First-principles data

When a 2D form of ordered MoS1.5Se0.5 in No. 10 (1-layer-thick film) is calculated with PBE+D3(BJ) (remark: doubtful), the electron affinity is 3.80 eV.

When a (11-20) slab of ordered In0.4Ga0.6As in No. 160 (8.2 Å thin film) is calculated with GGA-PBE, the electron affinity is 3.88 eV.

When a (010) slab of C1 Ge2 Sn2 in No. 8 (5.9 Å thin film) is calculated with r2SCAN meta-GGA, the electron affinity is 4.03 eV.

When a (11-20) slab of Mo1 Na1 O1 S1 in No. 160 (6.1 Å thin film) is calculated with r2SCAN+rVV10, the electron affinity is 2.94 eV.

We ran GGA-PBEsol on a (11-20) slab of Al1 B1 N2 in No. 160 (5.7 Å thin film) and found that its electron affinity is 2.71 eV.

When a (010) slab of Ge1 Si5 in No. 44 (H-terminated 5.8 Å slab) is calculated with r2SCAN meta-GGA, the electron affinity is 3.16 eV.

When a (100) slab of Al1 In2 N3 in No. 36 (10.3 Å thin film) is calculated with GGA-PBE, the electron affinity is 4.37 eV.

When a 2D form of zirconium(IV) selenide in No. 194 (1-layer-thick film) is calculated with PBE+D3(BJ), the electron affinity is 5.51 eV. As measured, ZrSe2 (P-3m1) has an electron affinity of 5.02 eV ((001) face, photoemission threshold minus known band gap).